Simulation summary

Formula	Symmetry	System	observed	Theory	Remark	Volume [Å³ per atom]
ZrSe	P4/nmm	-	-	r²SCAN-L	-	21.0
Cu2ZnI4	P-42m	-	-	MS-B86bl	-	32.0
MnNiSe2	P-4m2	-	-	r²SCAN+rVV10	doubtful: it relaxed to a cell whose proportions differ from the given one's by over 8%	20.8
MgCuO2	Cmme	-1.5% [010] uniaxial strain	-	SevenNet-0 (machine-learned potential)	-	9.7
Cd2InPN4	Pmn21	-	-	MACE-MPA-0 (machine-learned potential)	-	13.9
GaVO4	I-4	-	-	r²SCAN	-	19.5
GaAt3	C2/m	-	-	BEEF-vdW	-	45.2
TaPt3	Fmmm	-	TaPt3 (Pmmn): volume = 15.39 Å³/atom (diffraction)	r²SCAN	-	15.6
Hg2SeS	Cmmm	-	-	PBEsol+D3	-	27.8
TaPtSe3Te	Cm	-	-	SCAN+rVV10	-	23.6
Na3TaSe4	I-42m	-	-	SevenNet-0 (machine-learned potential)	-	32.9
Sr2AuAs	R-3m	-	-	PET-MAD-S 1.6 (machine-learned potential)	-	32.6
AgB	R-3m	-	-	rev-vdW-DF2	-	12.4
RbY2InS4	P-6m2	biaxially strained by +1% in the (11-20) plane	-	r²SCAN	-	26.9
HgCd4STe4	R3m	-	-	HSEsol	-	32.0
tetragonal LaVO4	I41/amd	+3% uniaxial strain along [001]	unstrained LaVO4 (P21/c): volume = 13.91 Å³/atom (diffraction)	PBEsol	-	15.1